{"formula": "chalcopyrite CuInS2", "sg": "#122", "case": "Zn on the Cu site (Zn_Cu), 1 in every 8 substituted", "xc": "DFT-PBE", "lattice constant a [Å]": 5.608, "lattice constant c [Å]": 11.31, "mean distance from the doped site to its 4 nearest neighbours [Å]": 2.386, "change in volume per atom [%]": 1.609}
{"formula": "moncheite (PtTe2)", "case": "(11-20)-oriented surface, thickness t = 8.1 Å", "xc": "DFT-PBE", "remark": "doubtful: it includes the strain energy of another functional's geometry", "surface energy [J/m2]": 0.78}
{"formula": "InAlO3", "sg": "#9", "case": "(010)-oriented surface, thickness t = 6.1 Å", "xc": "DFT-PBE", "electron affinity [eV]": 4.37}
{"formula": "GeTe", "case": "thin (11-20)-oriented layer, ~13 Å thick, outermost Ge replaced by Sn", "xc": "DFT (LDA)", "electron affinity [eV]": 4.19}
{"formula": "Ru", "case": "thin (10-10)-oriented layer, approximately 9 Å thick", "xc": "DFT-PBE", "work function [eV]": 4.75}
{"formula": "Cs2Mn3S4", "sg": "#72", "xc": "DFT-r2SCAN", "remark": "not the ground state", "largest spin moment on one atom [μB]": 4.389}
{"formula": "TaWN2", "sg": "P3m1", "xc": "vdW-DF2", "density of states within about 0.2 eV of the Fermi level [states/eV per atom]": 0.740, "mean Fermi velocity [10⁵ m/s]": 2.784}
{"formula": "zinc-blende SiGe", "sg": "F-43m", "case": "C substituting for Ge, 6.25% C", "xc": "DFT-PBEsol", "lattice constant a [Å]": 5.476, "mean distance from the doped site to its 4 nearest neighbours [Å]": 1.993, "change in volume per atom [%]": -4.295}
{"formula": "SrPdCdGa2", "sg": "P4/nmm", "xc": "DFT-PBEsol", "lattice constant a [Å]": 4.405, "lattice constant c [Å]": 10.90, "density [g/cm³]": 7.000, "mean distance to the nearest neighbour [Å]": 2.725, "shortest distance between two atoms [Å]": 2.492}
{"formula": "LuOF", "sg": "#166", "case": "(0001)-oriented surface, thickness t = 12.4 Å", "xc": "HSE06@PBE", "computed smallest direct gap [eV]": 6.549}
{"formula": "rock-salt TiC", "case": "(001)-oriented surface, thickness t = 6.4 Å", "xc": "DFT-r2SCAN", "work function [eV]": 4.40, "experimental value": "work function = 3.8 eV ((001) face, experiment quoted from Oshima et al.)"}
{"formula": "1T-PtSe2", "sg": "P-3m1", "xc": "PBE+D3(BJ)", "lattice constant a [Å]": 3.772, "lattice constant c [Å]": 4.806, "density [g/cm³]": 9.902, "mean distance to the nearest neighbour [Å]": 2.527, "mean spacing of the layers [Å]": 4.806, "experimental value": "a = 3.73, c = 5.07 Å (CdI2 type, X-ray diffraction), density = 9.53 g/cm³"}